- Li8SnGeO8 (space group Amm2), +1.5% shear strain between [010] and [001]: evGW@r2SCAN theoretical band gap 6.80 eV
- Mg3La2O6 (space group R3m): HSEsol theoretical lowest direct bandgap 2.302 eV, reciprocal of the direction-averaged inverse hole effective mass 2.461 mₑ
- Ca8Rh (space group Fm-3m): HSE06 longitudinal sound speed in the polycrystalline material 3.861 km/s, S-wave velocity of the polycrystalline material 2.056 km/s, Debye temperature derived from elastic moduli 200.2 K
- Ba2Bi2O7 (space group C2/m): HSE06 heat of formation -1.55 eV per atom
- Sr2IrPt3In4 (space group P-4m2), on the lattice of Sr2IrPt3Al4: r2SCAN+SOC theoretical band gap 0.00 eV
- MgCd2Hg2Se5 (space group I-4m2): PBEsol (remark: doubtful: the gap is so narrow that the bands may be crossed or inverted) theoretical band gap 0.08 eV
- MnPt4Fe5 (space group P4/m): PBEsol (remark: doubtful) electronic density of states near the Fermi level (within about 0.2 eV) 0.722 states/eV per atom, largest local magnetic moment (spin contribution) 3.267 μB
- MgIn2SeSTe2 (space group P1), P1 order with 67% unlike pairs: HSE06 theoretical band gap 1.94 eV
- TiTaRh5Pt (space group Pmm2), on the lattice of TiTaCo5Pt: PET-OMat-S (machine-learned potential) GH 249.1 GPa, VRH-averaged elastic modulus E 645.1 GPa, VRH Poisson's ratio 0.295, longitudinal sound speed in the polycrystalline material 7.388 km/s, S-wave velocity of the polycrystalline material 3.983 km/s, Debye temperature derived from elastic moduli 571.8 K
- Sc4Pd2AgIn (space group R-3m), +1% biaxial strain in the (11-20) plane, other dimensions held: r2SCAN ⟨dNN⟩ 2.906 angstrom, shortest Sc–neighbor distance in the first coordination shell 2.879 angstrom, longest Sc–X distance (X = first-shell neighbor) 3.400 angstrom
- Y4Sc3 (space group I4/mmm): PBEsol electronic density of states near the Fermi level (within about 0.2 eV) 1.672 states/eV per atom, GH 23.45 GPa, VRH-averaged elastic modulus E 60.12 GPa, elastic stiffness c11 83.36 GPa, elastic stiffness c12 14.78 GPa, elastic stiffness c13 39.05 GPa
- FeTi2Si2 (space group P4/mbm), +1% biaxial strain in the (100) plane: PBEsol atomic volume 13.7 Å³/atom
- cubic germanium monoselenide: rev-vdW-DF2 energy per atom referenced to the Pmma structure -113.0 meV per atom
- TiCuB (space group R3m): RPA@r2SCAN energy per atom referenced to the P-3m1 structure 0.65 meV per atom
- Ru3Co3Ni2 (space group Immm): AM05 (remark: doubtful: it includes the strain energy of another functional's geometry) heat of formation 0.14 eV per atom
- Ti3Mn5Co3Zn (space group P3m1): PBEsol heat of formation -0.27 eV per atom
- stannite Cu2ZnGeS4 (space group I-42m): r2SCAN atomic volume 18.5 Å³/atom
- TaMoCo3Ni3 (space group Amm2): HSE06 theoretical band gap 0.00 eV
- CaTlSn4 (space group Immm): PBEsol atomic volume 26.7 Å³/atom
- Ti3Cr2C2N3 (space group I4mm): r2SCAN+SOC magnetization M 0.51 μB/atom
- Ag2Sb2MnTe6 (space group C2/m): PBEsol longitudinal sound speed in the polycrystalline material 3.178 km/s, S-wave velocity of the polycrystalline material 1.641 km/s, Debye temperature derived from elastic moduli 181.8 K
- La4PdPtN4 (space group Cmmm): HSE06 theoretical lowest direct bandgap 0.424 eV
- SrPbO3 (strontium metaplumbate) (space group Pm-3m): r2SCAN+rVV10 electronic density of states near the Fermi level (within about 0.2 eV) 0.105 states/eV per atom
- InGaPAs (space group Pmm2), +1.6% biaxial strain in the (001) plane, other dimensions held: HSE06 ⟨dNN⟩ 2.496 angstrom, shortest In–neighbor distance in the first coordination shell 2.566 angstrom, longest In–X distance (X = first-shell neighbor) 2.631 angstrom
- FeNi2B (space group Pnma), +1.5% biaxial strain in the (001) plane: r2SCAN electronic density of states near the Fermi level (within about 0.4 eV) 0.587 states/eV per atom, near-EF spin polarization -41.81 %, largest local magnetic moment (spin contribution) 2.797 μB
- SnIn2GeP4 (space group Fmm2), -3% biaxial strain in the (001) plane: r2SCAN longest Ge–X distance (X = first-shell neighbor) 2.347 angstrom, lattice strain Δd/d0 of the (001) planes 4.496 %
- Mg5SnSTeSe4 (space group Cm): MACE-MPA-0 (machine-learned potential) atomic volume 22.9 Å³/atom
- Mg3Cd2HgTe6 (space group Cm), +3% uniaxial strain along [100], other dimensions held: vdW-DF2 conduction-band effective mass 0.09 mₑ
- VSi3C4 (space group R3m): SevenNet-l3i5 (machine-learned potential) bulk elastic modulus 203 GPa
- Ti3HfC4 (space group Cmmm), -2% biaxial strain in the (001) plane: rSCAN theoretical band gap 0.00 eV
- La2Ni3MnSi4 (space group P-4m2), on the lattice of La2Ni3MnGe4: HSE06 theoretical band gap 0.00 eV
- BaCu3O4 (space group Cmmm), -0.75% uniaxial strain along [100]: r2SCAN (remark: doubtful: the cells may be in different spin or electronic states, so their differences needn't come from the stated change) atomic volume 15.0 Å³/atom [measured: unstrained BaCu3O4 (Cmmm): volume 14.80 Å³/atom (diffraction)]